{"formula": "ordered InAs₀.₈₇₅Sb₀.₁₂₅", "sg": "#115", "xc": "DFT-PBEsol", "shear modulus (Hill average) [GPa]": 24.90, "Young's modulus (Hill average) [GPa]": 64.69, "elastic constant C11 [GPa]": 91.71, "elastic constant C12 [GPa]": 26.67, "elastic constant C13 [GPa]": 42.82, "elastic constant C33 [GPa]": 75.00}
{"formula": "SnCu₃CdMg", "sg": "#186", "case": "at the lattice parameters of MgCdCu₃Ga", "xc": "PET-OMAD-S (machine-learned potential)", "shear modulus (Hill average) [GPa]": 41.42, "Young's modulus (Hill average) [GPa]": 113.9, "elastic constant C11 [GPa]": 205.6, "elastic constant C12 [GPa]": 110.6, "elastic constant C13 [GPa]": 121.6, "elastic constant C33 [GPa]": 261.4}
{"formula": "W₂La₈Te₄SeS", "sg": "#12", "case": "at the lattice parameters of La₈Sb₂Te₄SeS", "xc": "PET-OMat-S (machine-learned potential)", "shear modulus (Hill average) [GPa]": 20.16, "Young's modulus (Hill average) [GPa]": 52.92, "Poisson's ratio (Hill average)": 0.313, "longitudinal speed of sound in a polycrystal [km/s]": 3.325, "transverse speed of sound in a polycrystal [km/s]": 1.736, "elastic Debye temperature [K]": 181.0}
{"formula": "CrMn₃Y₂Si₄", "sg": "#115", "xc": "SevenNet-l3i5 (machine-learned potential)", "shear modulus (Hill average) [GPa]": 56.35, "Young's modulus (Hill average) [GPa]": 146.5, "elastic constant C11 [GPa]": 177.2, "elastic constant C12 [GPa]": 94.60, "elastic constant C13 [GPa]": 87.87, "elastic constant C33 [GPa]": 204.8}
{"formula": "In3B2As2Sb3", "sg": "Cm", "xc": "PET-OMAD-S (machine-learned potential)", "shear modulus (Hill average) [GPa]": 28.02, "Young's modulus (Hill average) [GPa]": 72.97, "Poisson's ratio (Hill average)": 0.302, "Vickers hardness (empirical estimate) [GPa]": 4.231, "longitudinal speed of sound in a polycrystal [km/s]": 4.058, "transverse speed of sound in a polycrystal [km/s]": 2.162}
{"formula": "face-centered cubic elemental rhodium", "xc": "PET-OMat-S (machine-learned potential)", "shear modulus (Hill average) [GPa]": 141.7, "Young's modulus (Hill average) [GPa]": 356.1, "elastic constant C11 [GPa]": 389.1, "elastic constant C12 [GPa]": 170.8, "elastic constant C44 [GPa]": 168.8, "Poisson's ratio (Hill average)": 0.256, "measured": "shear modulus = 149.9 GPa, Young's modulus = 373 GPa (mechanical resonance at room temperature), C11 = 413 GPa (single crystal), C12 = 194 GPa (single crystal), C44 = 184 GPa (single crystal), Poisson's ratio = 0.26 (fcc, 293 K)"}
{"formula": "PtZn7Ag", "sg": "Fmm2", "xc": "MACE-MPA-0 (machine-learned potential)", "shear modulus (Hill average) [GPa]": 25.38, "Young's modulus (Hill average) [GPa]": 69.55, "Poisson's ratio (Hill average)": 0.370, "longitudinal speed of sound in a polycrystal [km/s]": 3.615, "transverse speed of sound in a polycrystal [km/s]": 1.642, "elastic Debye temperature [K]": 224.0}
{"formula": "ZnIrCa₂O₆", "sg": "#12", "xc": "PET-OMat-S (machine-learned potential)", "shear modulus (Hill average) [GPa]": 41.82, "Young's modulus (Hill average) [GPa]": 113.4, "Poisson's ratio (Hill average)": 0.355, "longitudinal speed of sound in a polycrystal [km/s]": 5.599, "transverse speed of sound in a polycrystal [km/s]": 2.652, "elastic Debye temperature [K]": 386.8}
{"formula": "GaSc₅Te₄", "sg": "#87", "xc": "PET-OMat-S (machine-learned potential)", "shear modulus (Hill average) [GPa]": 29.57, "Young's modulus (Hill average) [GPa]": 76.01, "elastic constant C11 [GPa]": 109.5, "elastic constant C12 [GPa]": 36.69, "elastic constant C13 [GPa]": 23.28, "elastic constant C33 [GPa]": 147.2}
{"formula": "Zr4TiSe5", "sg": "C2/m", "xc": "SevenNet-0 (machine-learned potential)", "shear modulus (Hill average) [GPa]": 39.91, "Young's modulus (Hill average) [GPa]": 102.5, "Poisson's ratio (Hill average)": 0.284, "longitudinal speed of sound in a polycrystal [km/s]": 4.593, "transverse speed of sound in a polycrystal [km/s]": 2.521, "elastic Debye temperature [K]": 301.6}
{"formula": "Sn₆AgNi", "sg": "#148", "xc": "PET-OMat-S (machine-learned potential)", "shear modulus (Hill average) [GPa]": 11.16, "Young's modulus (Hill average) [GPa]": 31.24, "elastic constant C11 [GPa]": 77.56, "elastic constant C12 [GPa]": 55.78, "elastic constant C13 [GPa]": 44.62, "elastic constant C33 [GPa]": 50.16}
{"formula": "Ag₈Ni", "sg": "#139", "xc": "EAM (force field)", "shear modulus (Hill average) [GPa]": 35.10, "Young's modulus (Hill average) [GPa]": 95.31, "elastic constant C11 [GPa]": 168.8, "elastic constant C12 [GPa]": 65.86, "elastic constant C13 [GPa]": 99.32, "elastic constant C33 [GPa]": 137.5}